formula, symmetry, case, experimental value, method, remark, result
luzonite Ga3AlAs4, P-43m, "As 3d core level, reference: arsenic, in space group 166", -, r2SCAN, -, binding energy below the valence band edge 40.30 eV; chemical shift of the core level -1.40 eV; initial-state shift -1.75 eV; final-state contribution to the core-level shift 0.34 eV
ScGaAl2O6, #15, -, -, r2SCAN, -, Sc-projected mean phonon frequency 293 1/cm; Ga-projected mean phonon frequency 216 1/cm; Al-projected mean phonon frequency 469 1/cm; O-projected mean phonon frequency 487 1/cm
MAB phase manganese aluminum boride, -, -, -, r2SCAN, -, "u_rms(B) along a at 298 K 0.058 Å; root-mean-square displacement of boron atoms along b at 298 K 0.067 Å; u_rms,∥c(B, 298 K) 0.068 Å"
Zn2Fe3RhO8, #166, calculated at 300 K, -, r²SCAN+U, -, lattice thermal conductivity along the a axis within a single 100 nm grain 9.1 W m⁻¹ K⁻¹; lattice thermal conductivity κ_L of an individual 100 nm crystallite along the b axis 9.1 W m⁻¹ K⁻¹; lattice thermal conductivity along the c axis within a single 100 nm grain 8.9 W m⁻¹ K⁻¹
PdSi3P2, P1, holes, -, r²SCAN with spin–orbit coupling, "The undoped crystal's own electrons and holes change the coefficient by 10 μV/K or more up to 10¹⁸ per cm³ at 300 K, up to 10¹⁹ at 600 K and up to 10²⁰ at 900 K, and the second set's often at heavier doping and lower temperature too. Those values, of which some even have their sign reversed, hang on the gap, and on giving electrons and holes the same relaxation time. r2SCAN usually makes a gap too narrow. HSE06 gives these bands a gap of 0.35 eV", maximum S²σ/τ at 300 K 12 ×10¹⁰ W/(m K² s); maximum S²σ/τ at 600 K 32 ×10¹⁰ W/(m K² s); maximum S²σ/τ at 900 K 52 ×10¹⁰ W/(m K² s)
C15 SrAl2, -, -, -, r2SCAN, -, r.m.s. band velocity at the Fermi level 0.76 ×10⁶ m/s; logarithmic average phonon frequency ω_log 20 meV; α²F(ω)/ω-weighted RMS phonon energy 22 meV; product λ⟨ω²⟩ of electron-phonon coupling strength and mean-square phonon energy 220 meV²; phonon energy at which the cumulative electron-phonon coupling λ(ω) reaches half its total 24 meV; phonon cutoff energy 36 meV
ZrIrSi, #62, -, superconducting temperature 2.04 K (C37 (Co2Si type)), r2SCAN, -, λ 0.69; share of the total EPC constant due to the three lowest-frequency phonon branches 22 %; superconducting critical temperature T_c 4.6 K; T_c (anisotropic) 4.8 K; T_c^McMillan 5.0 K; Allen-Dynes superconducting critical temperature 5.2 K
ZrP2Se6, #146, holes, -, HSE06 with spin–orbit coupling, -, Seebeck coefficient S at T = 900 K and doping concentration 1e+18 cm⁻³ 756 uV/K; Seebeck coefficient S at T = 900 K and doping concentration 1e+19 cm⁻³ 558 uV/K; Seebeck coefficient S at T = 900 K and doping concentration 1e+20 cm⁻³ 360 uV/K; Seebeck coefficient S at T = 900 K and doping concentration 1e+21 cm⁻³ 162 uV/K
MgGeO3 (magnesium metagermanate), #61, -, -, r2SCAN, -, highest polar longitudinal optical phonon frequency 921 1/cm
Si(SO4)2, #12, -, -, r²SCAN+rVV10, -, phonon free energy F_ph(50 K) 105 meV atom⁻¹; phonon free energy F_ph(100 K) 104 meV atom⁻¹; phonon free energy F_ph(200 K) 97 meV atom⁻¹; phonon free energy F_ph(298 K) 85 meV atom⁻¹; phonon free energy F_ph(600 K) 19 meV atom⁻¹; phonon free energy F_ph(1000 K) -117 meV atom⁻¹
Ca2InNbO6, P21/c, -, -, r2SCAN, -, phonon free energy F_ph(50 K) 61 meV atom⁻¹; phonon free energy F_ph(100 K) 60 meV atom⁻¹; phonon free energy F_ph(200 K) 50 meV atom⁻¹; phonon free energy F_ph(298 K) 33 meV atom⁻¹; phonon free energy F_ph(600 K) -56 meV atom⁻¹; phonon free energy F_ph(1000 K) -231 meV atom⁻¹
FeRuTe4, #10, -, -, r2SCAN, -, static dielectric constant ε_0 25.9
TiAs2 (titanium diarsenide), #58, -, -, r2SCAN, -, phonon energy at which the cumulative resistivity at 77 K reaches 50% of its total 17 meV
BiNbO4 (bismuth niobate), #88, -, "BiNbO4 (Pnna): highest zone-centre phonon 894 cm⁻¹ (powder, Raman scattering at room temperature)", r2SCAN, without LO-TO splitting, highest-frequency Γ mode without LO–TO splitting 785 1/cm
Er3NiGaS7, #173, calculated at 300 K, -, r2SCAN, -, cubic anharmonic force as a percentage of the harmonic force at classical thermal displacements 18; Γ_4ph as a percentage of Γ_total for heat-carrying phonons 5; Wigner coherence term as a percentage of total κ_L 12
ZrW2O8 (zirconium tungstate), #164, holes, -, HSE06 with spin–orbit coupling, -, Seebeck coefficient S at T = 600 K and doping concentration 1e+18 cm⁻³ 846 uV/K; Seebeck coefficient S at T = 600 K and doping concentration 1e+19 cm⁻³ 648 uV/K; Seebeck coefficient S at T = 600 K and doping concentration 1e+20 cm⁻³ 450 uV/K; Seebeck coefficient S at T = 600 K and doping concentration 1e+21 cm⁻³ 252 uV/K